First-principles data

GGA-PBE predicts that YGa3Al2N6 (Cm) has an average distance from the Ga site to its 6 nearest neighbors of 2.386 angstrom.
PBE+D3(BJ) predicts that CdI2-type MgI2 has a V/N of 33.5 A^3/atom. In the lab, it shows a volume of 34.18 Å³/atom (150 K, diffraction).
RPBE predicts that CaCu5-type YCo5 ((0001) in-plane biaxial strain of -1.5%) has a magnetization M of 1.16 μB per atom. Measurements on unstrained YCo5 (P6/mmm) find a saturation moment per atom of 1.32 μB (0 K).
GGA-PBEsol gives TiAl (P-6m2) (+0.8% biaxial strain in the (11-20) plane) a DOS near E_F (about ±0.2 eV) of 1.256 states/eV per atom, a Fermi-surface average of v_F of 2.933 10⁵ m/s, a strain energy per atom of 0.548 meV atom⁻¹ and a mean in-plane normal stress in the tension-positive convention of 1.054 GPa.
PW91 gives a sheet of Sb3In2GaSe6Te3 a calculated min. direct gap of 0.698 eV.
MS2 gives NbP (P-6m2, no. 187) a DOS near E_F (about ±0.2 eV) of 0.210 states/eV per atom and a Fermi-surface average of v_F of 3.382 10⁵ m/s.
GGA-PBE gives Pr4Ni7Si6 (Im-3m, no. 229) an a of 8.329 angstrom.
GGA-PBE predicts that ZrVSi2 (Pmmm, no. 47) has a lowest Γ-point phonon frequency excluding acoustic modes (imaginary reported as negative) of -103.3 cm^-1.
optB88-vdW gives Mn2Sb2O5 (P-3m1) (at 4.5 GPa) a magnetization M of 1.11 μB per atom.
GGA-PBE gives ScPb2TaSe6 (Fm-3m) a density ρ of 6.827 g/cm³, an average distance from each atom to its closest neighbor of 2.759 angstrom, an a of 10.27 angstrom and an average distance from the Se site to its 2 nearest neighbors of 2.568 angstrom.
GGA-PBEsol predicts that NbVN2 (Pmm2, no. 25) (-1.5% uniaxial deformation along [100]) has an a of 2.799 angstrom, a length of lattice vector b of 5.501 angstrom, a lattice constant c of 9.851 angstrom, a density ρ of 7.526 g/cm³, an average distance from each atom to its closest neighbor of 2.097 angstrom and a shortest Nb–neighbor distance in the first coordination shell of 2.136 angstrom.
GGA-PBEsol gives InGe (I-4m2, no. 119) a density ρ of 7.037 g/cm³, an average distance from each atom to its closest neighbor of 2.819 angstrom, an a of 5.436 angstrom, a lattice constant c of 2.994 angstrom and an average distance from the In site to its 6 nearest neighbors of 2.877 angstrom.
RPBE gives cubic perovskite CsCaBr3 (Pm-3m) (at 1.5 GPa) a calculated energy band gap of 4.78 eV.
PET-OMat-S (machine-learned potential) predicts that AuCuPb4Sn4 (C2, no. 5) has a heat of formation of -0.01 eV per atom.
HSE06@PBE gives ordered CdS0.5Se0.5 (P3m1, no. 156) a calculated energy band gap of 1.48 eV.
GGA-PBEsol predicts that C15 HfW2 (Fd-3m) (remark: without LO-TO splitting) has a highest phonon wavenumber at q = 0 (without LO–TO splitting) of 274 cm^-1.